DFT (r2SCAN) predicts that Chevrel-phase Mo6BaS8 has a density of 5.34 g/cm³, an energy above competing phases of -7 meV/atom, a cohesive energy of 5.03 eV/atom and a states at Fermi level of 0.22 per eV per atom.
DFT (PBEsol) predicts that Li2NiSi (P63/mmc) has a net magnetic moment of 0.00 μB per atom.
DD-r²SCANH with spin-orbit coupling predicts that scheelite-type ZnSrF4 has an excess of the least direct gap over the band gap by DD-r2SCANH of 0.00 eV.
r²SCAN+rVV10 gives SnSrGeSe3S (P21/m) a theoretical band gap of 1.43 eV.
DFT (r2SCAN) predicts that V2Pb3O8 (C2/c) has a volume of 15.4 Å³ per atom. When V2Pb3O8 (R-3m) is measured, the volume is 16.27 Å³/atom (diffraction).
PBEsol, from the optical spectrum gives BiSnNa2 (P4/mmm) (wavelength: 633, thickness: 10) a plasma energy of the free electrons of 7.22 eV.
DFT (r2SCAN) predicts that L10 PdCo has a net magnetic moment of 1.19 μB per atom. Experimentally, PdCo (phase not stated) has a saturation moment per atom of 1.16 μB.
DFT (r2SCAN) gives Li3BP2O8 (P-1) a lattice thermal conductivity in its best direction at 300 K by the Boltzmann equation in r2SCAN of 4.47 W/(m K), a free path beyond which half of the heat is carried at 300 K by the Boltzmann equation in r2SCAN of 19.4 nm, a mean lattice thermal conductivity with one isotope of each element at 300 K by the Boltzmann equation in r2SCAN of 3.43 W/(m K) and a share of the heat-carrying phonons' scattering that is by four-phonon collisions at 300 K by the Boltzmann equation in r2SCAN of 12 %.
r²SCAN+rVV10 with independent particles and HSE06's gap predicts that Cs2As3 (Fmmm) has an electronic permittivity by independent particles of 7.11, a spread of the onset of absorption between polarisations of 0.25 eV, a limiting solar efficiency of a film 500 nm thick of 20.3 % and an absorption coefficient at 589 nm of 26.45 per μm.
HSE06+D3 gives LiSrAs (Pnma) a formation energy of -1.25 eV per atom.
DFT (PBEsol) predicts that Cd5Mg4Ca2 (Ibam) has a formation energy of -0.20 eV per atom.
r²SCAN+rVV10, averaged at 300 K gives thorutite (Ti2ThO6) a mean hole mass of 1.45 mₑ.
r²SCAN+rVV10 predicts that ScLu3S2Cl4 (P3m1) has a least plasma energy over polarisations of 0.28 eV, a share of sunlight that a flat surface absorbs of 46 %, a plasmonic quality −ε1/ε2 at 633 nm of 0.00 and a reflectance at 633 nm of 48 %.
DFT (r2SCAN) predicts that Zn2Na2AsP (Pmmn) has a volume of 20.8 Å³ per atom.
r²SCAN+rVV10 gives LiYNiSn (F-43m) a density-of-states mass of the electrons of 4.43 mₑ, an electron mass in the lightest direction of 0.78 mₑ, an electron mass in the heaviest direction of 0.78 mₑ, an electrons' distance to the next band at their edge of 2.40 eV, a density-of-states mass of the holes of 1.92 mₑ and a hole mass in the lightest direction of 0.34 mₑ.
PBEsol with the coupling to phonons predicts that PtTeSe (P3m1) has a Sommerfeld coefficient γ of 3.31 mJ/(mol K²).